Simulation summary

CuSO4 in Pnma
functional: r2SCANh
calculated band gap: 2.82 eV

antimony trioxide in Fd-3m, No. 227
functional: DFT (PBE)
calculated band gap: 3.45 eV
experimental value: optical gap = 4.0 eV (roughly, for indirect transitions, at an unstated temperature, by optical measurements)